Simulation summary

Sc6YN7 (C2/m), (010)-plane biaxial strain: +1% by DFT-PBE => volume 12.2 Å³ per atom
AuAgTe4 (P2/c), -1.5% biaxial strain in the (100) plane by PBE+D3(BJ) => volume 27.0 Å³ per atom; vs experiment: unstrained AuAgTe4 (P2/c): volume = 27.81 Å³/atom (diffraction)
In2CdSe4 (I-42m), (001)-plane biaxial strain: +2.4% by DFT-PBEsol => volume 28.6 Å³ per atom
ordered CsGeCl1.5Br1.5 (P-4m2), at 1.5 gigapascals by DFT-PBE => volume 31.3 Å³ per atom
PbHfSr2O6 (P4/mmm) by DFT-PBEsol => volume 14.4 Å³ per atom
trigonal Se (P3221), -1.6% biaxial strain in the (10-10) plane by PBE+D3(BJ) => volume 24.0 Å³ per atom; vs experiment: unstrained Se (P3221): volume = 27.10 Å³/atom (diffraction)
Cr3WO12 (Pm) by rev-vdW-DF2 => volume 12.0 Å³ per atom
Ni3Pt2Fe (P4/mmm), (001)-plane biaxial strain: +1% by PET-OMat-S (machine-learned potential) => volume 12.8 Å³ per atom
InTe (P63/mmc) by CHGNet 0.3.0+D3(BJ) (machine-learned potential) (remark: doubtful: it relaxed to a cell whose proportions differ from the given one's by over 8%) => volume 35.0 Å³ per atom; vs experiment: InTe (Fm-3m): volume = 29.22 Å³/atom (diffraction)
MgSiN2 (R3m), (0001)-plane biaxial strain: -1.5% by PET-OMat-S+D3(BJ) (machine-learned potential) => volume 10.5 Å³ per atom
Ni2Pt5CoFe2 (P4mm) by PET-OMat-S (machine-learned potential) => volume 13.6 Å³ per atom
Nb2MgO6 (P-421m) by DFT-PBE => volume 11.8 Å³ per atom; vs experiment: Nb2MgO6 (Pbcn): volume = 11.31 Å³/atom (diffraction)
MgSnS2 (P4/nmm) by rVV10 => volume 26.8 Å³ per atom
W2MoSi6 (C2/m), -0.75% uniaxial strain along [100] by PET-OMat-S (machine-learned potential) => volume 13.6 Å³ per atom
ordered Mg0.25Cd0.5Zn0.25Se (Amm2), uniaxially strained by -2.4% along [100] by PET-OMAD-S+D3(BJ) (machine-learned potential) => volume 25.1 Å³ per atom
Zn5MgO6 (P-4m2) by DFT-PBE => volume 12.4 Å³ per atom